- SrCuO6I(11-20) surface (P312, trigonal), 5.1-Å-thick slab: r2SCAN+D4 ionization energy 6.3 eV
- high-temperature hexagonal BaAl2O4, As_{O} center (5-fold site), sublattice concentration 1/24: vdW-DF2 net spin moment of the cell 1.006 μB, largest spin moment on one atom 0.335 μB
- lutetium telluride Lu2Te3 (R-3, rhombohedral), Sc_{Lu} center (site 2 of 3), sublattice concentration 1/12: HSE06 hybrid DFT substitution energy 0.3 eV
- scandium zinc oxide Sc2Zn3O6 (R3m, rhombohedral): DFT (PBEsol) calculated widest gap near the Fermi level 1.982 eV, calculated gap between filled and empty levels 1.982 eV
- copper tin bismuth selenide CuSnBiSe3 (P2_1/m, monoclinic), (010) face, 8.1-Å-thick slab: HSE06 hybrid DFT calculated band gap 1.2 eV
- manganese indium cobalt silicide Mn4InCo7Si4 (Amm2, orthorhombic), intermediate defect pair: r2SCAN+rVV10 density of states within about 0.4 eV of the Fermi level 0.289 states/eV per atom, spin polarisation near the Fermi level 30.44 %, net spin moment of the cell 44.01 μB, largest spin moment on one atom 3.423 μB
- intermetallic Ti3Nb2Ru5(101) surface (P4/mmm, tetragonal), 6.0-Å-thick slab: HISS density of states within about 0.2 eV of the Fermi level 0.679 states/eV per atom
- tungsten molybdenum carbide W3MoC4, (100) thin film, ~7 Å slab cut parallel to {11-20} of the hexagonal parent structure, with Nb occupying the outermost Mo sites: HSE06 hybrid DFT work function 4.4 eV
- tetragonal perovskite BaTiO3, Sr_{Ba} center, sublattice concentration 1/8: r2SCAN+SOC (remark: doubtful: it includes the strain energy of another functional's geometry) substitution energy -0.2 eV
- InAl2P2As(010) surface (Cm, monoclinic), 6.0-Å-thick slab: MVS electron affinity 4.8 eV
- barium iridium palladium oxide BaIrPdO6 (P312, trigonal), (11-20) face, 10.5-Å-thick slab: HSE12s largest spin moment on one atom 0.762 μB
- InGaSeTe (P3m1, trigonal), two-dimensional (2D) nanosheet, N = 2 layers: HISS calculated band gap 1.2 eV
- calcium magnesium niobium oxide Ca4MgNbO6 (C2/m, monoclinic): r2SCAN meta-GGA density 4.109 g/cm³, mean distance to the nearest neighbour 2.190 Å, lattice constant a 5.751 Å, lattice constant b 9.622 Å, lattice constant c 5.760 Å, β of the conventional cell 108.7 °
- palladium selenide Pd3Se2 (R32, rhombohedral), neutral Se_{i} center, 45-atom simulation cell: MS-B86bl density of states within about 0.4 eV of the Fermi level 0.427 states/eV per atom
- Zr4CN3 (P-1, triclinic), neutral V_{Zr} center (site 5 of 5), 32-atom simulation cell: HSE06 hybrid DFT density of states within about 0.4 eV of the Fermi level 0.203 states/eV per atom
- intermetallic TaMo10(100) surface (C2/m, monoclinic), 11.2-Å-thick slab: r2SCAN+SOC density of states within about 0.2 eV of the Fermi level 0.717 states/eV per atom
- Mg3Zn4CdS2Se2Te4 (P1, triclinic): DFT (PBEsol) volume 26 Å³ per atom
- strontium palladium phosphide Sr2Pd4P3 (I-4m2, tetragonal), Te_{P} center (4-fold site), sublattice concentration 1/15: HSE06 hybrid DFT substitution energy 0.2 eV
- Mo2V2Se7Te (Cm, monoclinic), Sc_{V} center (next to 4 Se and 2 Te), sublattice concentration 1/4: r2SCAN+rVV10 (remark: doubtful: it includes the strain energy of another functional's geometry) substitution energy -0.6 eV
- Hf4S4Se3Te (P3m1, trigonal): r2SCAN+D3(BJ) lattice constant a 3.710 Å, lattice constant c 24.55 Å
- TiCuAl6 (P4/mmm), neutral B interstitial, 32-atom cell, from the pure elements: PET-OMat-S (machine-learned potential) formation energy 0.7 eV
- intermetallic Sr2IrPtGa4 (Pm, monoclinic): rVV10 density of states within about 0.4 eV of the Fermi level 0.480 states/eV per atom
- magnesium indium phosphide MgIn2P2 (P6_3/mmc, hexagonal), (10-10) face, 10.2-Å-thick slab: MACE-MPA-0 (machine-learned potential) surface energy 0.8 J/m²
- Ga4As3N (Pm-3m, cubic): DFT (PBEsol) density of states within about 0.4 eV of the Fermi level 0.494 states/eV per atom, energy of mixing from GaN and GaAs in the Fm-3m structure 344.4 meV/atom
- rubidium silver oxide RbAgO2 (Cmcm, orthorhombic), Cl_{O} center, sublattice concentration 1/16: HSE06 hybrid DFT lattice constant a 4.848 Å, lattice constant b 12.48 Å, lattice constant c 6.006 Å, mean distance from the doped site to its 2 nearest neighbours 2.446 Å, change in volume per atom 4.935 %
- intermetallic MgZrRhIn (F-43m, cubic): LDA+SOC bulk modulus 137 GPa
- intermetallic Sr2PdAuZn2 (Pmc2_1, orthorhombic): r2SCAN meta-GGA density 7.366 g/cm³, mean distance to the nearest neighbour 2.861 Å, lattice constant a 4.661 Å, lattice constant b 7.868 Å, lattice constant c 7.492 Å, mean distance from Pd to its 4 nearest neighbours 2.696 Å
- scandium aluminum nitride Sc6Al2N (Fm-3m, cubic): r2SCAN meta-GGA formation energy -0.8 eV per atom
- In4Ga2N5As (P1, triclinic), neutral Ga_{In} center (site 1 of 4), 24-atom simulation cell: BEEF-vdW density of states within about 0.4 eV of the Fermi level 0.079 states/eV per atom
- intermetallic Cu6ZnGa (P-6m2, hexagonal): DFT (PBEsol) density of states within about 0.4 eV of the Fermi level 0.293 states/eV per atom
- wurtzite CdS (P6_3mc, hexagonal), Re_{Cd} center, sublattice concentration 1/18: r2SCAN+D3(BJ) calculated widest gap near the Fermi level 1.481 eV, calculated gap between filled and empty levels 0.000 eV; vs lab value: undoped CdS (P63mc): band gap 2.42 eV
- intermetallic Ti2Ni9Zn (P4/mmm, tetragonal), neutral Ni_{Ti} center, 48-atom simulation cell: DFT (PBEsol) spin polarisation near the Fermi level -24.91 %